DFT results

Crystal  Space group  System  Theory  Result  experiment
iron vanadate  C2/m, no. 12  -  HSE06, on the structure from r2SCAN+U, of the electrons alone, at long wavelengths  RI 2.359; optical anisotropy Δn 0.286  -
Hf4ScC5  I4/m, no. 87  -  r2SCAN meta-GGA  phonon-limited resistivity at room temperature along the most conductive direction (r2SCAN) 8.33 μΩ-cm; resistivity anisotropy ρ_max/ρ_min (r2SCAN) 1.19; phonon-limited resistivity at 77 K from the Ziman formula (r2SCAN) 0.62 μΩ-cm; phonon-limited (1/ρ)(dρ/dT) at room temperature 0.512 % per K; r2SCAN Drude scattering time τ at room temperature 24.4 fs; unscreened plasma frequency ωp from the r²SCAN functional 4.64 eV  -
MgSi9C9  P3m1, no. 156  -  DFT (PBEsol)  heat of formation -0.2 eV atom⁻¹  -
PmAl2Ge2  P-3m1  -  DFT (PBEsol)  bulk modulus 77 GPa  -
Cu3NiMg2  R-3m, no. 166  spin-orbit: if heavy  r2SCAN meta-GGA  300 K resistivity of 8-nm-wide square nanowires from r2SCAN, corrected for spin-orbit interaction where applicable 18.8 μΩ-cm  -
InGeAsS  R3m, no. 160  (0001) surface plane  r2SCAN meta-GGA  specific surface energy 0.0 J m-2  -
SnIn2Se3  P-3m1, no. 164  -  r2SCAN+rVV10, from the optical spectrum  intraband plasma frequency 3.80 eV  -
BiSr2F2  I4/mmm, no. 139  (102) surface plane  r2SCAN+rVV10  specific surface energy 0.7 J m-2  -
platinum diselenide  R-3m, no. 166  -  r2SCAN+D4  volume 25 Å³/atom  PtSe2 (P-3m1): volume 20.18 Å³/atom (diffraction)
Ga12CdCs4Sb6P4  R-3, no. 148  -  r2SCAN meta-GGA  lattice thermal conductivity along the most conductive direction at room temperature (BTE, r2SCAN) 1.45 W/(m·K)  -
Sn2Mn3Li3  Pn-3m, no. 224  -  r2SCAN meta-GGA  largest site-resolved magnetic moment 4.06 μB; magnetic polarization J 0.35 T; magnitude of the spin polarisation P at the Fermi energy 48 %; energy change from FM to the most stable non-FM ordering -55 meV per magnetic atom  -
GeSbS  Pnna, no. 52  -  HSE06+D3  magnetization M 0.0 μB/atom  -